First-principles data

Q: What does HSE06 give for a (100)-oriented surface of Hf2Zn (space group #139) (6.4 Å thick)?
A: The theoretical bandgap energy is 0.00 eV.

Task: estimate the r2SCAN result for a (010)-oriented surface of SbGaS2Te (space group #9) (18.6 Å thick) (remark: doubtful: it includes the strain energy of another functional's geometry).
Answer: surface energy σ 0.11 J/m^2

Q: What does HSEsol give for BaMn2Ge2 (space group #139)?
A: The mean density of states in a window of roughly ±0.2 eV centred on E_F is 0.333 states/eV per atom, the spin polarization ratio near the Fermi energy is 36.05 % and the largest local magnetic moment (spin contribution) is 3.924 μ_B.
Measurements on BaMn2Ge2 (I4/mmm) find an ordered moment of 3.66 μB (for Mn, 2 K, neutron powder diffraction).

Q: What does rVV10 give for a neutral aluminum-site vacancy (V(Al)) (site 3 of 3) in Al3B5N5P3 (space group #8) (32-atom simulation cell) (remark: doubtful: the moment doesn't fit the electron count, so bands are partly filled on this k-mesh)?
A: The theoretical widest gap in the density of states around E_F is 0.765 eV and the theoretical HOMO-LUMO energy gap ΔE_HL is 0.000 eV.